Computed values

Q: What does PBEsol give for the (010) face of ordered Mg0.25Zn0.75S [Cm] (3.8 Å film)?
A: The calculated energy band gap is 3.21 eV.
In experiments on Mg0.25Zn0.75S (alloy, P63mc), the band gap is 3.95 eV (film, 300 K, optical transmission).

Task: estimate the PBEsol result for a substitutional chromium impurity at the copper site in low-temperature orthorhombic CuLa2O4 (1 in 4).
Answer: electronic DOS in a window of about ±0.4 eV centered on the Fermi energy 0.128 states/eV per atom, spin polarisation near the Fermi level 31.91 %, M_tot per cell 3.008 Bohr magnetons and largest on-site spin moment 2.326 Bohr magnetons

Q: What does PBEsol give for a substitutional sodium impurity at the calcium site in Ga2CaO4 [Fd-3m] (1 in 4)?
A: The M_tot per cell is 1 Bohr magnetons and the largest on-site spin moment is 0.180 Bohr magnetons.

Q: What does r2SCAN give for the (11-20) face of GeC [P-6m2] (6.4 Å film)?
A: The avg. NN distance rNN is 1.782 Å, the film thickness measured between the outermost atomic centers is 5.083 Å and the separation of the closest pair of atoms is 1.324 Å.

Q: What does PBEsol give for a neutral vacant lutetium site (8-fold site) in Lu5Si3 [P63/mcm] (32-atom cell)?
A: The electronic DOS in a window of about ±0.4 eV centered on the Fermi energy is 0.535 states/eV per atom.

Q: What does r2SCAN give for a substitutional scandium impurity at the cadmium site in chalcopyrite SnCdP2 [I-42d] (1 in 8)?
A: The a-axis length is 5.949 Å, the c is 11.61 Å, the avg. dopant–NN distance (4 neighbors) is 2.559 Å and the atomic volume change ΔΩ/Ω0 is 0.656 %.

Q: What does r2SCAN+SOC give for As substituting for Ge (site 2 of 8) in Sn7SiGe8 [P1] (1 in 16)?
A: The calculated ε(lowest unoccupied) − ε(highest occupied) is 0.000 eV.

Task: estimate the PET-OMat-S (machine-learned potential) result for a neutral vacant vanadium site (next to 4 Ru and 4 V) in RuV3 [Fm-3m] (32-atom cell, Ru-rich).
Answer: energy of formation 2.76 eV

Task: estimate the PET-OMAD-S (machine-learned potential) result for Mg2Cd4Se3S2Te [Cm].
Answer: G_VRH 14.47 GPa, aggregate Young's modulus Y (VRH) 39.57 GPa, highest Γ-point phonon frequency of the simulation cell 330.9 1/cm, formation energy referenced to the Cm phases of Mg2Cd4Se5Te and Mg2Cd4S5Te -3.233 meV/atom, Poisson's ratio (Voigt–Reuss–Hill average) 0.367 and polycrystalline longitudinal elastic wave velocity vl 3.828 km/s

Q: What does SOGGA11 give for a substitutional phosphorus impurity at the selenium site (next to 1 Mo and 2 Ti) in NbMo2TiSe8 [Pmm2] (1 in 16)?
A: The electronic DOS in a window of about ±0.4 eV centered on the Fermi energy is 0.474 states/eV per atom.

Task: estimate the HSEsol result for the (100) face of EuFCl [P4/nmm] (8.0 Å film).
Answer: largest on-site spin moment 6.739 Bohr magnetons

Task: estimate the HSE06 result for Ca substituting for Mg in SrMgTiPt2 [I-4m2] (1 in 5) (remark: doubtful: it includes the strain energy of another functional's geometry).
Answer: energy of substitution 0.88 eV